First-principles data

Within revPBE+D3, Cs2AgBiBr6 (Fm-3m) is found to have a computed band gap of 1.3 eV. Experimentally, Cs2AgBiBr6 (Fm-3m) has a band gap of 2.19 eV (double perovskite, earlier high-pressure experiment).
LBO (LiB3O5) (Pna21) (on the r2SCAN structure) was studied in HSE, where its computed band gap equals 8.3 eV. When LiB3O5 (Pna21) is measured, the band gap is 7.75 eV (298 K, direct).
CuBaTeF (P4/nmm) was studied in r2SCAN0, where its computed band gap equals 2.9 eV. In the lab, CuBaTeF (P4/nmm) shows a band gap of 2.3 eV (298 K, bulk sample).
Within HSE, monoclinic GaTe (C2/m) is found to have a computed band gap of 2.0 eV. In the lab, it shows a band gap of 1.66 eV (monoclinic layered, photoluminescence).
Ba2GaSe4 (P21/c) (on the r2SCAN+rVV10 structure) was studied in B3LYP, where its computed band gap equals 2.3 eV. In the lab, Ba2GaSe4 (P21/c) shows a band gap of 1.63 eV (UV/vis/NIR diffuse reflectance).
Within LAK, Na₂O (Fm3̄m) is found to have a computed band gap of 2.8 eV.
zero-dimensional perovskite PbCs₄Br₆ was studied in PBE+D3, where its computed band gap equals 3.9 eV. As measured, it has an optical gap of 3.6 eV (powder, 295 K, diffuse reflectance).
InF3 (R-3c) (on the r2SCAN structure) was studied in r2SCANh, where its computed band gap equals 6.2 eV. As measured, InF3 (R-3c) has a band gap of 8.2 eV.
Within G0W0@HSE06 with spin-orbit coupling, Mn3O4 (I41/amd) (on the r2SCAN+U structure) is found to have a computed band gap of 3.4 eV.
Within DD-RSH-CAM with spin-orbit coupling, InBa₃S₄Cl (I4/mcm) (r2SCAN+rVV10 optimized structure) is found to have a computed band gap of 4.6 eV.
cubic BSb (using the r²SCAN-relaxed structure) was studied in QSGW, where its computed band gap equals 1.4 eV.
Within G0W0@PBE, claudetite (As₂O₃) (r2SCAN+rVV10 optimized structure) is found to have a computed band gap of 5.7 eV. When As2O3 (P21/c) is measured, the band gap is 4.0 eV (monoclinic).
Within RPBE, TaCl₅ (C2/m) (remark: it relaxed far from the starting structure) is found to have a computed band gap of 2.9 eV.
Within r2SCAN+rVV10, cubic Rb₂TeI₆ is found to have a computed band gap of 1.4 eV. Experimentally, Rb2TeI6 (P4/mnc) has an optical gap of 1.43 eV (optical).
alpha-GeSe (Pnma) (r2SCAN+rVV10 optimized structure) was studied in DD-r2SCANH with spin-orbit coupling, where its computed band gap equals 1.4 eV. As measured, GeSe (Pnma) has a band gap of 1.2 eV (optical).
cubic TiEuO₃ (using the r²SCAN-relaxed structure) was studied in PBEsol with Hubbard-I f levels, where its computed band gap equals 1.7 eV.
GdCd₄O₁₀B₃ (Cm) (using the r²SCAN-relaxed structure) was studied in PBE0, where its computed band gap equals 4.4 eV.
Within revPBE, K2WO4 (C2/m) is found to have a computed band gap of 4.6 eV.
Within r2SCAN+rVV10, CdSiO3 (P21/c) is found to have a computed band gap of 3.3 eV. When it is measured, the band gap is 5.1 eV (powder, 10 K, synchrotron UV-VUV luminescence excitation edge).
Li₃BO₃ (P2₁/c) was studied in B3LYP, where its computed band gap equals 7.6 eV.
1T-ZrSe₂ (P3̄m1) (r2SCAN+rVV10 optimized structure) was studied in HLE17, where its computed band gap equals 0.7 eV. Experimentally, it has a band gap of 1.1 eV (1T).
ZnHo₂BaO₅ (Pnma) was studied in PBE0 (remark: 4f levels left out), where its computed band gap equals 5.4 eV.
CrLiGe₂O₆ (P2₁/c) was studied in HSEsol, where its computed band gap equals 4.6 eV.
Within r2SCAN+D4, defect chalcopyrite Ga₂ZnSe₄ (I4̄) is found to have a computed band gap of 2.1 eV. When Ga2ZnSe4 (I-4) is measured, the band gap is 2.2 eV (defect chalcopyrite, 298 K, approximate).
Within r2SCAN0, Rb₂Zn₃Se₄O₁₂ (P2₁/c) is found to have a computed band gap of 6.7 eV.
Within HSEsol, KF (Fm3̄m) is found to have a computed band gap of 8.3 eV. Measurements on it find an optical gap of 9.8 eV (lowest absorption peak).
Ta₂K₃AsS₁₁ (Cc) was studied in DFT-LDA, where its computed band gap equals 1.7 eV. In the lab, Ta2K3AsS11 (Cc) shows an optical gap of 2.21 eV (powder, electronic absorption spectroscopy).
Within PBE0, SrO₂ (I4/mmm) is found to have a computed band gap of 5.3 eV.
Ga₃Fe (P4₂/mnm) (using the r²SCAN-relaxed structure) was studied in CAM-B3LYP, where its computed band gap equals 3.3 eV.
Within revTPSS, 2H-MoSe₂ (P6₃/mmc) is found to have a computed band gap of 1.0 eV. Experiment gives it a band gap of 1.1 eV (indirect).
Within HLE17, RbYTe₂O₆ (Pnma) (using the r²SCAN-relaxed structure) is found to have a computed band gap of 3.9 eV.
diaspore (AlO₂H) (Pnma) was studied in BEEF-vdW, where its computed band gap equals 5.5 eV.